Calculated properties

Within r²SCANh, CaMgInSiSb [P3m1] is found to have a theoretical minimum direct band gap of 0.63 eV, a mass per unit volume of 4.18 g/cm3 and an energy relative to competing phases of 95 meV/atom.
Cs4Na3CaSbTe3 [C2/m, no. 12] was studied in r²SCAN+rVV10, where its mass per unit volume equals 3.93 g/cm3, its energy relative to competing phases equals 14 meV/atom and its cohesive energy of the solid equals 2.76 eV/atom.
Within r²SCAN+rVV10, B2 TlCl is found to have a mass per unit volume of 7.28 g/cm3, an energy relative to competing phases of -227 meV/atom and a cohesive energy of the solid of 3.03 eV/atom. Experiment gives it a density of 7 g/cm³ (cubic, 293 K) and a cohesive energy of 121.7 kcal/mol.
Within PBEsol, the IrB (1 0 0) surface [Cmcm, no. 63] is found to have a workfunction of 4.69 eV.
Within r²SCAN, the ZnMnO2 (1 0 0) surface [Pna21, no. 33] is found to have a NH3 adsorption energy ΔE_ads in the molecular state from r2SCAN of -1.12 eV.
the Ti9C4O2 (11-23) surface [P-3c1, no. 165] was studied in r²SCAN, where its workfunction equals 3.96 eV.
LiYAlPN4 [I-4, no. 82] was studied in PBEsol, at the ground state's structure, where its estimated energy of the trivalent cerium 5d state below the bottom of the conduction band equals 0.77 eV.
BiO2 [P21/c, no. 14] was studied in r²SCAN, where its weighted surface energy of the Wulff shape equals 0.54 J m-2, its Wulff area fraction of the main facet family equals 42 %, its ECS flatness equals 1.42, its particle elongation (Gibbs–Wulff construction) equals 1.24, its ECS sphericity equals 0.86 and its energy of formation of a 5 nm nanocrystal equals -1.013 eV/atom.
Within r²SCAN with spin-orbit coupling, CuMgHgAlTe4 [I-4, no. 82] is found to have a linear spin-splitting coefficient at the conduction band minimum (r2SCAN) of 0.09 eV Å, a Rashba-like share of the spin pattern at the bottom of the conduction band (r2SCAN meta-GGA) of 0.00 %, a single-axis share of the spin texture at the conduction band minimum in r²SCAN of 50 %, a r2SCAN overall share of conduction-band-edge spins along a single axis of 50 % and a r2SCAN VBM valley splitting of 0.000 meV.
Within r²SCAN, Zr7TiNi8BAs7 [Cm, no. 8] is found to have a magnetic moment of 0.00 μB per atom.
Within HSE06, Ba2Ta2O7 [Cmcm, no. 63] is found to have a theoretical bandgap energy of 4.31 eV.
the ScW2N4 (1 0 0) surface [Pnnm, no. 58] was studied in r²SCAN, where its workfunction equals 1.44 eV.
the ScGaAl2O6 (1 0 0) surface [P21/m, no. 11] was studied in the study of adsorption in HSE06 (starting from r²SCAN's structures), where its HSE06-calculated fluorine adsorption energy ΔE_F equals 2.37 eV.
Within r²SCANh, Sr8CrSn7O24 [P-1, no. 2] (remark: the magnetic order is undecided) is found to have a largest local moment of 1.71 μB, a μ0M of 0.05 T and an energetic preference for ferromagnetism over the lowest-lying alternative ordering of 0.0 meV per magnetic atom.
Within r²SCAN+rVV10, Ba4IrO6 [R-3c, no. 167] is found to have a bulk elastic modulus of 93 GPa.
Within r²SCAN, NbN [P-62m, no. 189] is found to have a shear modulus of 177 GPa and a Young's modulus E of 444 GPa. In the lab, NbN (hexagonal epsilon, P63/mmc) shows a shear modulus of 201 GPa (ceramic, 300 K, ultrasonic measurements). In the lab, NbN (hexagonal) shows a Young's modulus of 480 GPa.
Within r²SCAN, the Na3VO4 (1 1 0) surface [I-42m, no. 121] is found to have a valence band maximum below the vacuum level of 5.05 eV.
Within r²SCAN, Li3Ni2Ga3 [R-3m, no. 166] is found to have a bulk elastic modulus of 79 GPa.
Within r²SCAN, CaRe8Ru47 [P-6m2, no. 187] is found to have a shear modulus of 192 GPa and a Young's modulus E of 481 GPa.
Within r²SCAN, YHf2ZrN4 [P21/m] is found to have a shear modulus of 159 GPa and a Young's modulus E of 390 GPa.
The (212) surface of Ni2Cu2Zn3Ge [Pmmn] was studied in RPBE (remark: relaxed again to a volume 9% larger than its try's), where its DFT (RPBE) adsorption energy for H* equals -0.27 eV.
KSr7V4O16TeI [Cm, no. 8] was studied in r²SCAN, where its enthalpy of formation equals -2.89 eV/atom.
CuMg2P2N5 [Cmc21, no. 36] was studied in r²SCAN, where its magnetic moment equals 0.00 μB per atom.
Within r²SCAN, V3W13SnAs [P4mm, no. 99] is found to have a mass per unit volume of 16.16 g/cm3, an energy relative to competing phases of 132 meV/atom, a cohesive energy of the solid of 6.86 eV/atom and a DOS at EF of 0.53 per eV per atom.